Computed values

SevenNet-l3i5 (machine-learned potential) run on Ti3C2N (P-3m1) finished: average volume per atom = 10 Å3/atom
EAM (force field) run on CoPdNi4 (P3m1), -1.2% [11-20] uniaxial strain finished: average volume per atom = 12 Å3/atom
PBEsol run on CaInAlGe2 (P3m1) finished: average volume per atom = 23 Å3/atom
r2SCAN run on ordered PbS0.25Se0.25Te0.5 (Pmm2) finished: average volume per atom = 32 Å3/atom
r2SCAN+rVV10 run on CaCoCu2 (R3m) finished: average volume per atom = 18 Å3/atom
optPBE-vdW run on TaZn7 (Fm-3m) finished: average volume per atom = 16 Å3/atom
PBEsol run on Cu3In2Te2 (R-3m) finished: average volume per atom = 21 Å3/atom
r2SCAN run on CsRbSbF5 (Amm2) finished: average volume per atom = 20 Å3/atom
rev-vdW-DF2 run on ordered TiPtGe0.5Si0.5 (R3m) finished: average volume per atom = 17 Å3/atom
r2SCAN run on BaMgGa2Al (I-4m2) finished: average volume per atom = 24 Å3/atom
r2SCAN run on ordered In0.75Ga0.25Te0.25S0.75 (Pm), +1.5% (001) biaxial strain finished: average volume per atom = 27 Å3/atom
r2SCAN-L run on ZrAu (P4/nmm) finished: average volume per atom = 20 Å3/atom
HSE06 run on tungsten hemiboride (W2B) (I4/mcm) finished: average volume per atom = 12 Å3/atom [experimental value: volume = 12.26 Å³/atom (diffraction)]
PET-OMat-S+D3(BJ) (machine-learned potential) run on Hg6S5Se (C222) finished: average volume per atom = 26 Å3/atom
HSE06 run on MgTiCuZn (F-43m), +1% (110) biaxial strain finished: average volume per atom = 16 Å3/atom
r2SCAN run on B2 cobalt monosilicide, +0.5% [001] uniaxial strain finished: average volume per atom = 11 Å3/atom
SevenNet-l3i5 (machine-learned potential) run on VWP2 (P-3m1) finished: average volume per atom = 14 Å3/atom
PET-MAD-S 1.6 (machine-learned potential) run on BaYCuSe3 (Cmcm) finished: average volume per atom = 26 Å3/atom
PET-MAD-S 1.6+D3(BJ) (machine-learned potential) run on Ba2SrMoO6 (Fm-3m) finished: average volume per atom = 16 Å3/atom
WC run on MgZnAl (P-62m) finished: average volume per atom = 18 Å3/atom
PBEsol run on LiNbO3-type lithium metatantalate, at p = 10 GPa finished: average volume per atom = 10 Å3/atom [experimental value: LiTaO3 (R3c) at ambient pressure: volume = 10.56 Å³/atom (diffraction)]
PBEsol run on ordered Hg0.75Zn0.25S0.5Te0.5 (Pmm2), -1.2% (001) biaxial strain finished: average volume per atom = 28 Å3/atom
HSE06+D3(BJ) run on ZrOHI (R-3m) finished: average volume per atom = 15 Å3/atom
r2SCAN run on Ti4WCu3 (P4/mmm) finished: average volume per atom = 15 Å3/atom
r2SCAN run on Mg5TaO6 (C2/m) (remark: doubtful: a missing or small moment may come from starting with too little spin, or none) finished: average volume per atom = 10 Å3/atom
r2SCAN+D3(BJ) run on orthorhombic silicon(IV) sulfide, -2.25% [010] uniaxial strain finished: average volume per atom = 24 Å3/atom [experimental value: unstrained SiS2 (Ibam): volume = 24.65 Å³/atom (diffraction)]
HSE06 run on BaCu2Al (R-3m), +0.75% [0001] uniaxial strain finished: average volume per atom = 24 Å3/atom
r2SCAN run on Hg3S2Te (P3m1) finished: average volume per atom = 29 Å3/atom
HSEsol run on TaWMoRh (P4mm) finished: average volume per atom = 15 Å3/atom
PET-MAD-S 1.6 (machine-learned potential) run on CdSe (R3m) finished: average volume per atom = 29 Å3/atom [experimental value: CdSe (P63mc): volume = 28.05 Å³/atom (diffraction)]
MEAM (force field) run on fcc copper, +1% [001] uniaxial strain finished: average volume per atom = 12 Å3/atom [experimental value: unstrained Cu (Fm-3m): volume = 11.83 Å³/atom (diffraction)]
MS-PBEl run on W2GaC (P63/mmc), at 3 GPa finished: average volume per atom = 13 Å3/atom